Computed values

DFT-PBEsol gives scandium substituting for zirconium in MgZn2-type ZrOs2 (1 in 12) an electronic density of states near the Fermi level (within about 0.4 eV) of 0.897 states/eV per atom.
DFT-HSE06 gives a sheet of molysite (FeCl3) in R-3 (3 layers) (remark: not the ground state) a net magnetic moment μ of 1.25 μB per atom.
DFT-PBEsol predicts that Cd5 S2 Se4 Zn1 in R3 has a mh* (harmonic average over directions) of 0.211 m0 and an enthalpy of mixing ΔH_mix from the R3 end members Cd3SSe2 and Zn3SSe2 of 1.187 meV atom⁻¹.
DFT-PBEsol predicts that an ordered NbAs0.5P0.5(010) slab in Imm2 (6.9 Å film) (remark: doubtful: it includes the strain energy of another functional's geometry) has a surface energy σ of 2.64 J/m2.
Experimentally, TaP (I41md) has a = 3.319, c = 11.341 Å (NbAs type) and a density of 10.9 g/cm³ (NbAs type). DFT-PBE predicts that TaP in I41md has a lattice constant a of 3.338 Å, a c of 11.40 Å, a mass density of 11.08 g/cc, an average nearest-neighbour interatomic distance of 2.532 Å and a mean P–neighbor distance (6 nearest neighbors) of 2.539 Å.
LAK gives a γ-P3N5(100) slab (6.5 Å film) (remark: doubtful: it includes the strain energy of another functional's geometry) a surface energy σ of 3.80 J/m2.
SevenNet-l3i5 (machine-learned potential) gives In2Hf2O7 in C2/m a formation energy from the elements of -2.53 eV per atom.
DFT-r2SCAN gives hafnium substituting for scandium in ordered Sc0.5In0.5N in R-3m (1 in 7) (remark: doubtful: it includes the strain energy of another functional's geometry) a substitution energy of 1.12 eV.
PBE+D3(BJ) gives an ultrathin sheet of Janus SnSSe in P3m1 (1 layer) a cleavage energy Ecl of 0.34 J/m2.
DFT-r2SCAN gives Hf1 N1 in P6_3/mmc (remark: doubtful: the average over energy may be far from the value at the Fermi level itself, and can even change the other way) an electronic density of states near the Fermi level (within about 0.4 eV) of 0.224 states/eV per atom.
DFT-PBEsol gives the (110) surface of Sn4Ge3 in C2/m (8.0 Å film) an average nearest-neighbour interatomic distance of 2.786 Å, a film thickness measured between the outermost atomic centers of 6.444 Å and a minimum interatomic distance of 2.667 Å.
DFT-PBE predicts that S4 Se2 W3 in Cm has a mh* (harmonic average over directions) of 0.679 m0.
PBE0@PBE gives a neutral fluorine monovacancy (site 1 of 3) in Br1 Cs1 F4 in Immm (24-atom cell) a theoretical occupied-unoccupied gap of 3.482 eV, a net μ_spin per cell of 1 μB and a largest local magnetic moment (spin contribution) of 0.374 μB.
DFT-PBEsol gives a neutral silicon monovacancy (site 5 of 5) in Si5 Sn1 in P-3m1 (36-atom cell) a mean radial displacement of the defect's first coordination shell (positive outward) of -0.571 Å and a displacement d_max of the most displaced host atom of 1.986 Å.
DFT (LDA) gives a vacancy-ordered double perovskite Rb2TiCl6(111) slab in Fm-3m (11.8 Å film) an electron affinity of 4.78 eV.
DFT-r2SCAN predicts that the (110) surface of TiWGe2Si2 in F222 (8.2 Å film) has an electronic density of states near the Fermi level (within about 0.2 eV) of 0.523 states/eV per atom.
DFT-PBE predicts that a neutral boron interstitial defect in ordered W0.5Mo0.5N in P3m1 (32-atom cell) has a displacement d_max of the most displaced host atom of 0.227 Å.
PET-OMAD-S+D3(BJ) (machine-learned potential) gives As1 Cd2 P1 Se6 in R3 a Hill shear modulus of 19.66 GPa, an E_VRH of 50.15 GPa, a highest Γ-point phonon frequency of the simulation cell of 424.0 cm-1, an enthalpy of mixing ΔH_mix from the R-3 end members CdPSe3 and CdAsSe3 of 3.860 meV atom⁻¹ and a Poisson's ratio (Voigt–Reuss–Hill average) of 0.275.
PBE+rVV10L predicts that Pt1 S1 Te1 in P3m1 has an electronic density of states near the Fermi level (within about 0.2 eV) of 0.267 states/eV per atom and a Fermi velocity averaged over the Fermi surface of 4.916 10⁵ m/s.
DFT (LDA) predicts that a sheet of Sn3GeTe2S2Se4 has a formation energy from the elements of -0.17 eV per atom.
DFT-PBE gives aluminum substituting for cadmium (site 2 of 2) in Cd2 Mg1 O6 Zn3 in P3m1 (1 in 6) (remark: doubtful) a substitution energy of -4.80 eV.
Experimentally, ZnS (phase not stated) has an electron affinity of 3.9 eV (300 K). WC predicts that the (10-10) surface of wurtzite ZnS in P63mc (9.8 Å film) has an electron affinity of 3.57 eV.
PET-OMat-S (machine-learned potential) gives ordered GaSb0.25As0.5P0.25 in P-42m a compression modulus of 57 GPa.
Measurements on Br1 Cs1 I2 Pb1 (P21/m) find a volume of 48.16 Å³/atom (295 K, diffraction). SevenNet-0 (machine-learned potential) gives Br1 Cs1 I2 Pb1 in P4/mmm a V/N of 49.3 A^3/atom.